Calculated properties

compound & symmetry & case & experiment & theory & calculated band gap E$_{g}$ [eV] \\
\hline
ZrO$_{2}$ & P4$_{2}$/nmc & (1 0 0) surface, d$_{slab}$ = 9.1 Å & bulk ZrO2 (tetragonal, P42/nmc): band gap 5.8 eV & PW91 & 2.88 \\
InBi & P6$_{3}$/mmc & (10$\bar{1}$0) surface, d$_{slab}$ = 14.4 Å & - & DFT-LDA & 0.00 \\
GaAl2 & - & (001) film, about 9 Å thick ({111} on the underlying cubic axes), with Cd for the outermost Al & - & GGA-PBE & 0.00 \\
K & Im$\bar{3}$m & (1 1 0) surface, d$_{slab}$ = 3.7 Å & bulk K (bcc, Im-3m): band gap 0 eV (a metal, no gap) & vdW-DF2 & 0.00 \\
ordered Ga$_{0.4}$Al$_{0.6}$As & Imm2 & (1 0 0) surface, d$_{slab}$ = 6.1 Å & - & PBE0@PBE & 1.54 \\
Sc2TaNbO8 & P2 & - & - & HSE & 5.26 \\
Janus SnSSe & P3m1 & sheet, N = 3 layers & SnSSe (alloy, P-3m1): band gap 1.59 eV (nanostructure, diffuse reflectance) & DFT-LDA & 0.56 \\
ordered Ge$_{0.5}$Si$_{0.5}$O$_{2}$ & Pmn2$_{1}$ & (1 0 0) surface, d$_{slab}$ = 5.6 Å & - & HSE06@PBE & 4.66 \\